Simulation summary

We ran r²SCAN on Nb5GaSb2 (I4/mcm, #140) and found that its magnetization M is 0.0 μB per atom.

When orthorhombic PbO is calculated with rev-vdW-DF2, the barrier height for layer gliding is 3.05 meV/Å² and the interlayer slip barrier (harder-to-shear interface if there are two) is 3.05 meV/Å².

When PbZn4Ti5O16 (Cm, #8) is calculated with r2SCANh, the magnetization M is 0.0 μB per atom.

We ran r2SCAN+rVV10 on Ca9Sn3O2 (P-3m1, #164) and found that its elongation of the equilibrium crystal habit is 1, its ECS flatness is 1, its fraction of the Wulff shape covered by the predominant {hkl} family is 36 %, its weighted surface energy γ̄ (Wulff shape) is 0.95 J m-2, its energy of formation of a 5 nm nanocrystal is -1.284 eV/atom and its sphericity Ψ of the equilibrium particle shape is 0.95.

We ran GGA-PBEsol on the Ni_i defect in Hf3GeN (Cmcm, #63) and found that its Ni–host binding energy for a single guest atom is -2.99 eV, its relaxation volume of one Ni interstitial is 15.9 Å³ and its ΔM_tot of the cell on adding one Ni atom is 0.00 μB.

We ran the study of a defect (r2SCAN+rVV10, against HSE06's band edges, with one trapped carrier's self-interaction removed) on the Na_Hg defect in ordered Mg0.75Hg0.25Te (P-43m, #215) and found that its defect formation energy at mid-gap under the most favorable growth conditions is 0.64 eV.

We ran HSE on Cu8Ti15IrO40 (P1) and found that its average volume per atom is 11 Å3/atom.

When SbS2 (C2/m) is calculated with rev-vdW-DF2, the magnetization M is 0.0 μB per atom.

We ran GGA-PBEsol on Ti5Te (C2/m, #12) and found that its compression modulus is 119 GPa.

We ran r2SCAN+rVV10 on AgCd2GaTe2S2 (Fmm2, #42) and found that its shear modulus is 15 GPa and its Young's modulus (Y) is 41 GPa.

We ran HSE on NdCoH6 (R-3m, #166) (remark: 4f levels left out) and found that its calculated minimum vertical gap between the valence and conduction bands is 3.44 eV.

We ran r2SCAN+rVV10 on HfTi4Te10 (C2/m) and found that its magnetization M is 0.0 μB per atom.

In experiments on BN (F-43m), the shear modulus is 399 GPa (zincblende, single crystal, Brillouin scattering) and the Young's modulus is 850 GPa (cubic, polycrystal, bulk, 100 nm indent depth, nanoindentation). We ran r2SCAN+rVV10 on BN (F-43m) and found that its shear modulus is 405 GPa and its Young's modulus (Y) is 905 GPa.

We ran r²SCAN on the (10-17) surface of LiGdS2 (R-3m, #166) and found that its surface formation energy is 0.5 J m-2.

We ran r²SCAN on GaSBr7 (Pc) and found that its magnetization M is 0.0 μB per atom.

We ran r2SCAN+U on Ca3Fe2TiO8 (P21) and found that its D_calc is 4.02 g/cm3 and its E_compound − E_competing phases is 9 meV atom⁻¹.

When Sc3Te2Se2 (C2/m, #12) is calculated with r²SCAN, the magnetization M is 0.0 μB per atom.

We ran HSE on ZnHfN2 (P3m1, #156) and found that its calculated minimum vertical gap between the valence and conduction bands is 3.72 eV and its calculated Eg^SOC is 3.31 eV.

We ran HSE on Cu2MgSnSe4 (I-4, #82) and found that its calculated band-gap energy is 1.0 eV.

When Rh5Si3 (Pbam, #55) is calculated with r²SCAN, the average volume per atom is 13 Å3/atom.

Measurements on AlAs (F-43m) find a density of 3.73 g/cm³ (300 K) and a cohesive energy of 172.35 kcal/mol, or 3.7369 eV per atom (sphalerite, heat of atomization from formation and evaporation heats). When zinc-blende AlAs (F-43m) is calculated with r²SCAN, the D_calc is 3.70 g/cm3, the E_compound − E_competing phases is -626 meV atom⁻¹ and the cohesion energy is 3.86 eV/atom.

We ran r2SCANh on Zn15BeTa8N24 (P1, #1) and found that its formation energy from the elements is -0.7 eV/atom.

When Bi4GeS7 (P-3m1, #164) is calculated with HSE, the calculated band-gap energy is 1.3 eV.

We ran r2SCAN+rVV10 on the (1 1 1) surface of MgSO4·H2O (C2/c, #15) and found that its surface formation energy is 0.7 J m-2.